{"compound": "SnHgAg2S2Te2", "space_group": "Aem2", "method": "DFT-HSE06", "strong-absorption onset (α = 10 μm⁻¹) [eV]": 1.833, "reflectance (589 nm) [%]": 33.49, "refractive index at 589 nm": 3.460, "extinction coefficient at 589 nm": 0.959, "refractive index at 193 nm": 2.120, "extinction coefficient at 193 nm": 1.986}
{"compound": "SrBiO3", "space_group": "P21/c", "method": "M06-HF", "strong-absorption onset (α = 10 μm⁻¹) [eV]": 7.601, "reflectance (589 nm) [%]": 9.631, "refractive index at 589 nm": 1.900, "extinction coefficient at 589 nm": 0.000, "refractive index at 193 nm": 2.247, "extinction coefficient at 193 nm": 0.000}
{"compound": "BiSeBr", "space_group": "P21/m", "system": "same cell size and shape as BiSeI", "method": "rev-vdW-DF2", "strong-absorption onset (α = 10 μm⁻¹) [eV]": 2.297, "reflectance (589 nm) [%]": 33.79, "refractive index at 589 nm": 3.766, "extinction coefficient at 589 nm": 0.193, "refractive index at 193 nm": 0.535, "extinction coefficient at 193 nm": 0.781}
{"compound": "Al2B6N5P3", "space_group": "P3m1", "system": "+2% [1-100] uniaxial strain, lateral dimensions fixed", "method": "DFT-HSE06", "strong-absorption onset (α = 10 μm⁻¹) [eV]": 4.342, "reflectance (589 nm) [%]": 19.42, "refractive index at 589 nm": 2.576, "extinction coefficient at 589 nm": 0.010, "refractive index at 193 nm": 3.264, "extinction coefficient at 193 nm": 1.032}
{"compound": "CaH2", "space_group": "P42/mnm", "method": "DFT-r2SCAN", "strong-absorption onset (α = 10 μm⁻¹) [eV]": 4.315, "reflectance (589 nm) [%]": 9.014, "refractive index at 589 nm": 1.858, "extinction coefficient at 589 nm": 0.000, "refractive index at 193 nm": 1.827, "extinction coefficient at 193 nm": 0.493}
{"compound": "As4Se2S3", "space_group": "C2/c", "system": "-3.6% uniaxial strain along [100], other dimensions held", "method": "HSE06+D3(BJ)", "strong-absorption onset (α = 10 μm⁻¹) [eV]": 2.091, "reflectance (589 nm) [%]": 34.33, "refractive index at 589 nm": 3.760, "refractive index at 193 nm": 2.076, "extinction coefficient at 193 nm": 1.913}
{"compound": "NaAlW2O8 (sodium aluminum tungsten oxide)", "space_group": "P-3m1", "system": "same cell size and shape as InAlW2O8", "method": "PBEsol0", "strong-absorption onset (α = 10 μm⁻¹) [eV]": 7.106, "reflectance (589 nm) [%]": 7.008, "refractive index at 589 nm": 1.720, "extinction coefficient at 589 nm": 0.000, "refractive index at 193 nm": 2.127, "extinction coefficient at 193 nm": 0.000, "expt.": "unstrained NaAlW2O8 (orthorhombic): refractive index = 1.658 (at 589 nm, least principal value)"}
{"compound": "tetragonal BiOBr", "space_group": "P4/nmm", "system": "-4.5% biaxial strain in the (001) plane, other dimensions held", "method": "rev-vdW-DF2", "strong-absorption onset (α = 10 μm⁻¹) [eV]": 3.492, "reflectance (589 nm) [%]": 24.39, "refractive index at 589 nm": 2.951, "extinction coefficient at 589 nm": 0.000, "refractive index at 193 nm": 1.784, "extinction coefficient at 193 nm": 2.469, "expt.": "BiOBr (layered BiOBr, P4/nmm): refractive index = 2.2 (nanostructure, at 1550 nm, in the basal plane, spectral ellipsometry)"}
{"compound": "K2NaYCl6 (potassium sodium yttrium chloride)", "space_group": "R-3", "system": "under biaxial strain of +3% in the (0001) plane", "method": "DFT-r2SCAN", "strong-absorption onset (α = 10 μm⁻¹) [eV]": 5.940, "reflectance (589 nm) [%]": 6.373, "refractive index at 589 nm": 1.675, "extinction coefficient at 589 nm": 0.000, "refractive index at 193 nm": 2.128, "extinction coefficient at 193 nm": 0.871}
{"compound": "CaNiF6 (calcium nickel fluoride)", "space_group": "R-3", "method": "M06-2X", "strong-absorption onset (α = 10 μm⁻¹) [eV]": 8.612, "reflectance (589 nm) [%]": 4.009, "refractive index at 589 nm": 1.501, "extinction coefficient at 589 nm": 0.000, "refractive index at 193 nm": 1.633, "extinction coefficient at 193 nm": 0.000}
{"compound": "FeSr2AsO6", "space_group": "I4/m", "system": "ferromagnetically ordered", "method": "GW (G0W0 from r2SCAN)", "strong-absorption onset (α = 10 μm⁻¹) [eV]": 4.083, "reflectance (589 nm) [%]": 14.68, "refractive index at 589 nm": 2.242, "extinction coefficient at 589 nm": 0.000, "refractive index at 193 nm": 1.824, "extinction coefficient at 193 nm": 0.661}
{"compound": "Li2AgF3 (lithium silver fluoride)", "space_group": "P-3m1", "method": "DFT-PBEsol", "strong-absorption onset (α = 10 μm⁻¹) [eV]": 3.667, "reflectance (589 nm) [%]": 9.556, "refractive index at 589 nm": 1.895, "extinction coefficient at 589 nm": 0.000, "refractive index at 193 nm": 1.300, "extinction coefficient at 193 nm": 0.592}
{"compound": "LiRbGeF6", "space_group": "P312", "system": "under biaxial strain of +3% in the (11-20) plane", "method": "mBEEF", "strong-absorption onset (α = 10 μm⁻¹) [eV]": 7.873, "reflectance (589 nm) [%]": 2.302, "refractive index at 589 nm": 1.358, "extinction coefficient at 589 nm": 0.000, "refractive index at 193 nm": 1.453, "extinction coefficient at 193 nm": 0.000}
{"compound": "montroydite (HgO)", "space_group": "Pnma", "system": "-1.6% [010] uniaxial strain", "method": "HSE06+D3(BJ)", "strong-absorption onset (α = 10 μm⁻¹) [eV]": 3.511, "reflectance (589 nm) [%]": 17.97, "refractive index at 589 nm": 2.471, "extinction coefficient at 589 nm": 0.000, "refractive index at 193 nm": 2.184, "extinction coefficient at 193 nm": 1.294, "expt.": "unstrained HgO (yellow, Pnma): refractive index = 2.37"}
{"compound": "CaHF", "space_group": "Pmmn", "method": "TASK", "strong-absorption onset (α = 10 μm⁻¹) [eV]": 6.004, "reflectance (589 nm) [%]": 4.762, "refractive index at 589 nm": 1.558, "extinction coefficient at 589 nm": 0.000, "refractive index at 193 nm": 2.068, "extinction coefficient at 193 nm": 0.426}
{"compound": "CdBa2Se2F2", "space_group": "P-4m2", "method": "mBJ", "strong-absorption onset (α = 10 μm⁻¹) [eV]": 3.970, "reflectance (589 nm) [%]": 13.12, "refractive index at 589 nm": 2.136, "extinction coefficient at 589 nm": 0.000, "refractive index at 193 nm": 1.839, "extinction coefficient at 193 nm": 1.485}
{"compound": "Ba2Sc2O5 (barium scandium oxide)", "space_group": "Pbam", "system": "external pressure of 2 GPa", "method": "DFT-HSE06", "strong-absorption onset (α = 10 μm⁻¹) [eV]": 5.993, "reflectance (589 nm) [%]": 10.46, "refractive index at 589 nm": 1.956, "extinction coefficient at 589 nm": 0.000, "refractive index at 193 nm": 2.584, "extinction coefficient at 193 nm": 0.280}
{"compound": "MgSnSe2 (magnesium tin selenide)", "space_group": "P4/nmm", "method": "DFT-r2SCAN", "remark": "doubtful", "strong-absorption onset (α = 10 μm⁻¹) [eV]": 0.977, "extinction coefficient at 589 nm": 2.413}
{"compound": "SO2", "space_group": "Aea2", "system": "+0.8% [100] uniaxial strain", "method": "HSE06+D3", "strong-absorption onset (α = 10 μm⁻¹) [eV]": 5.349, "reflectance (589 nm) [%]": 4.772, "refractive index at 589 nm": 1.559, "extinction coefficient at 589 nm": 0.000, "refractive index at 193 nm": 2.186, "extinction coefficient at 193 nm": 0.256, "expt.": "SO2 (Aea2): refractive index = 1.48 (film, at 670 nm, 85 K, two-angle laser interferometry)"}
{"compound": "zircon VScO4", "method": "DFT-r2SCAN", "strong-absorption onset (α = 10 μm⁻¹) [eV]": 3.876, "reflectance (589 nm) [%]": 16.90, "refractive index at 589 nm": 2.396, "extinction coefficient at 589 nm": 0.000, "refractive index at 193 nm": 2.472, "extinction coefficient at 193 nm": 1.339}
{"compound": "CdAs2 (cadmium arsenide)", "space_group": "I4122", "system": "(110) plane strained biaxially by +2%, remaining dimensions unchanged", "method": "DFT-HSE06", "strong-absorption onset (α = 10 μm⁻¹) [eV]": 2.085, "reflectance (589 nm) [%]": 37.17, "refractive index at 589 nm": 4.062, "extinction coefficient at 589 nm": 0.488, "refractive index at 193 nm": 1.438, "extinction coefficient at 193 nm": 2.197}
{"compound": "BaSrAgSb (barium strontium silver antimonide)", "space_group": "F-43m", "system": "same cell size and shape as BaSrAgBi", "method": "DFT-PBEsol", "strong-absorption onset (α = 10 μm⁻¹) [eV]": 0.568, "reflectance (589 nm) [%]": 44.51, "refractive index at 589 nm": 4.215, "extinction coefficient at 589 nm": 1.786, "refractive index at 193 nm": 0.852, "extinction coefficient at 193 nm": 1.485}
{"compound": "FrLiHgS2 (francium lithium mercury sulfide)", "space_group": "I-4m2", "system": "same cell size and shape as FrLiHgSe2", "method": "r2SCAN0", "strong-absorption onset (α = 10 μm⁻¹) [eV]": 3.418, "reflectance (589 nm) [%]": 14.63, "refractive index at 589 nm": 2.239, "extinction coefficient at 589 nm": 0.000, "refractive index at 193 nm": 2.237, "extinction coefficient at 193 nm": 0.674}
{"compound": "NaClF6", "space_group": "R-3", "method": "DFT-r2SCAN", "strong-absorption onset (α = 10 μm⁻¹) [eV]": 3.198, "reflectance (589 nm) [%]": 13.19, "refractive index at 589 nm": 2.141, "extinction coefficient at 589 nm": 0.000}
{"compound": "Mg2SeS", "space_group": "Pmc21", "method": "DFT-r2SCAN", "strong-absorption onset (α = 10 μm⁻¹) [eV]": 4.919, "reflectance (589 nm) [%]": 13.18, "refractive index at 589 nm": 2.140, "extinction coefficient at 589 nm": 0.000, "refractive index at 193 nm": 2.574, "extinction coefficient at 193 nm": 1.758}
{"compound": "La2FeCoO6", "space_group": "R-3", "method": "HSEsol", "strong-absorption onset (α = 10 μm⁻¹) [eV]": 3.529, "reflectance (589 nm) [%]": 18.73, "refractive index at 589 nm": 2.526, "extinction coefficient at 589 nm": 0.000, "refractive index at 193 nm": 1.943, "extinction coefficient at 193 nm": 0.778}
{"compound": "Hf2AgCuK2S6", "space_group": "Amm2", "method": "DFT-PBEsol", "strong-absorption onset (α = 10 μm⁻¹) [eV]": 2.247, "reflectance (589 nm) [%]": 30.25, "refractive index at 589 nm": 3.406, "extinction coefficient at 589 nm": 0.346, "refractive index at 193 nm": 2.015, "extinction coefficient at 193 nm": 1.725}
{"compound": "HgPb2O2Cl2", "space_group": "C2/m", "system": "(010) plane strained biaxially by +2.4%, remaining dimensions unchanged", "method": "rev-vdW-DF2", "strong-absorption onset (α = 10 μm⁻¹) [eV]": 3.077, "reflectance (589 nm) [%]": 19.27, "refractive index at 589 nm": 2.564, "extinction coefficient at 589 nm": 0.000, "refractive index at 193 nm": 2.106, "extinction coefficient at 193 nm": 1.648}
{"compound": "Cd2Zn2SeTe3", "space_group": "Amm2", "method": "DFT-PBEsol", "strong-absorption onset (α = 10 μm⁻¹) [eV]": 2.163, "reflectance (589 nm) [%]": 31.40, "refractive index at 589 nm": 3.495, "extinction coefficient at 589 nm": 0.417, "refractive index at 193 nm": 1.395, "extinction coefficient at 193 nm": 2.365}
{"compound": "ordered ZnS0.2Te0.8", "space_group": "I-4", "method": "DFT-HSE06", "strong-absorption onset (α = 10 μm⁻¹) [eV]": 3.383, "reflectance (589 nm) [%]": 22.69, "refractive index at 589 nm": 2.819, "extinction coefficient at 589 nm": 0.002, "refractive index at 193 nm": 1.925, "extinction coefficient at 193 nm": 2.165}
{"compound": "CH6N3O4Re", "space_group": "P-1", "system": "external pressure of 6 GPa", "method": "HSE06+D3(BJ)", "strong-absorption onset (α = 10 μm⁻¹) [eV]": 5.423, "reflectance (589 nm) [%]": 10.56, "refractive index at 589 nm": 1.963, "extinction coefficient at 589 nm": 0.000, "refractive index at 193 nm": 1.889, "extinction coefficient at 193 nm": 1.057}
{"compound": "cubic perovskite TiSrO3", "system": "shear strain of +4.5% between the [001] and [110] directions", "method": "DFT-HSE06", "strong-absorption onset (α = 10 μm⁻¹) [eV]": 4.104, "refractive index at 589 nm": 2.228, "extinction coefficient at 589 nm": 0.000, "refractive index at 193 nm": 2.127, "expt.": "unstrained TiSrO3 (cubic perovskite, Pm-3m): refractive index = 2.38 (at 633 nm, 298 K)"}